formula & space group & system & functional & remark & result & measured \\
\hline
AlSn$_3$Cu$_2$ & Fmm2, #42 & uniaxial strain ∥ [010]: -3.6% & HSE & - & energy relative to the unstrained cell 6.800 meV/atom & - \\
CsAlC$_2$S$_6$ & R$\bar{3}$, #148 & - & HSE & - & formation energy -0.3 eV/atom & - \\
TiRu$_3$O$_8$ & Immm, #71 & - & vdW-DF & - & density of states within about 0.4 eV of the Fermi level 0.617 states/eV per atom & - \\
HfCoP & P$\bar{6}$m2, #187 & - & GGA-PBEsol & without LO-TO splitting & highest zone-center phonon 431 cm-1 & - \\
CaPd$_2$PGe & I4mm, #107 & - & MACE-MPA-0 (machine-learned potential) & - & elastic constant C44 34.16 GPa; Poisson's ratio (Hill average) 0.348; longitudinal speed of sound in a polycrystal 4.418 km/s; transverse speed of sound in a polycrystal 2.131 km/s; elastic Debye temperature 272.0 K & - \\
fcc Al & - & - & PET-MAD-S 1.6 (machine-learned potential) & - & volume 16 Å³/atom & volume 16.41 Å³/atom (diffraction) \\
RbCdAs & P4/nmm & - & PET-MAD-S 1.6 (machine-learned potential) & - & shear modulus (Hill average) 15.42 GPa; Young's modulus (Hill average) 38.42 GPa; elastic constant C11 57.18 GPa; elastic constant C12 11.65 GPa; elastic constant C13 14.34 GPa; elastic constant C33 35.58 GPa & - \\
wurtzite InN & - & uniaxial strain ∥ [1$\bar{1}$00]: -1.5% & PET-OMat-S (machine-learned potential) & - & energy relative to the unstrained cell 1.744 meV/atom; uniaxial stress, positive in tension -2.298 GPa & - \\
Au$_2$PdInSb & P3m1, #156 & - & PET-OMat-S (machine-learned potential) & without LO-TO splitting & highest zone-center phonon 147 cm-1 & - \\
MoNiAl & Imma & - & HSE & doubtful: it includes the strain energy of another functional's geometry & formation energy -0.3 eV/atom & - \\
AlIn3P2AsSb & P1 & +2% uniaxial strain along [010], other dimensions held & GGA-PBEsol & - & energy relative to the unstrained cell 2.883 meV/atom; uniaxial stress, positive in tension 1.718 GPa & - \\
ordered PbSe$_{0.8}$Te$_{0.2}$ & R$\bar{3}$m, #166 & - & r²SCAN & doubtful & electron effective mass 0.16 m_e & - \\
Ba$_5$RaAs$_3$I$_3$ & Cm, #8 & - & N12-SX & - & calculated band gap 1.9 eV & - \\
ZnY2Sc & P4/mmm & - & r²SCAN & - & density of states within about 0.2 eV of the Fermi level 1.333 states/eV per atom; mean Fermi velocity 2.174 10⁵ m/s; Drude plasma energy (mean over directions) 2.916 eV; Drude plasma energy (in the basal plane) 3.066 eV; Drude plasma energy (along c) 2.590 eV; resistivity times mean free path, ρλ (mean over directions) 16.60 10⁻¹⁶ Ω m² & - \\
Ru$_2$PtNi & Pmm2, #25 & - & HSE12s+SOC & - & calculated band gap 0.0 eV & - \\
GaSc$_2$Al$_3$N$_6$ & P3m1, #156 & - & LDA & - & volume 9 Å³/atom & - \\
SrLaPt4 & C2/m & - & vdW-DF2 & - & volume 26 Å³/atom & - \\
ordered In$_{0.5}$Al$_{0.5}$N & R$\bar{3}$m, #166 & - & LDA & - & calculated band gap 2.0 eV & In0.5Al0.5N (alloy, wurtzite, P63mc): optical gap 2.56 eV (film, sputtered on sapphire, degenerate n-type 10^20-10^21 cm-3, Burstein-Moss shifted) \\
BNbO4 & I-4 & - & GGA-PBEsol & - & bulk modulus 124 GPa & - \\
BaFe$_2$Sb$_2$ & I4/mmm, #139 & - & TM & not the ground state & magnetic moment 1.0 μB/atom & - \\
InAlTe$_3$ & C2/m, #12 & - & r2SCAN+D3(BJ) & - & mean distance from the Te site to its first shell of neighbours 2.797 Å & - \\
Pb$_3$SnTe$_4$ & Cmmm, #65 & - & BEEF-vdW & - & volume 36 Å³/atom & - \\
Sc$_4$MgAg & P4/mmm, #123 & - & MACE-MPA-0 (machine-learned potential) & - & formation energy -0.1 eV/atom & - \\
Ga5P4Sb & Cm & - & PET-OMAD-S (machine-learned potential) & - & volume 22 Å³/atom & - \\